DFT results

At the r2SCAN+rVV10 level, cesium cerium plutonium sulfide (Cs₂Ce₂PuS₆) in C2/m shows a volume of 33 Å³/atom.
According to r2SCAN+rVV10, cesium thallium uranium sulfide (CsTl₂U₃S₈) in Cm has a volume of 32 Å³/atom.
At the r²SCAN level, LiIrTeO₆ in P3̄1c shows a volume of 12 Å³/atom.
At the r2SCAN+rVV10 level, rubidium yttrium neptunium telluride (Rb₂YNpTe₄) in P2/m shows a volume of 38 Å³/atom.
According to r²SCAN, rubidium silver fluoride (Rb₄Ag₃F₁₀) in I4/mmm has a volume of 17 Å³/atom.
At the r²SCAN level, Ti₂AgIn₄ intermetallic in I4/mmm shows a volume of 22 Å³/atom.
In the lab, BaNdCo2O5 (Pmmm) shows a volume of 13.04 Å³/atom (diffraction). According to r2SCAN+U, barium neodymium cobalt oxide (BaNdCo₂O₅) in P4/mmm has a volume of 13 Å³/atom.
At the r²SCAN level, RbK2GeF8 in P2/m shows a volume of 16 Å³/atom.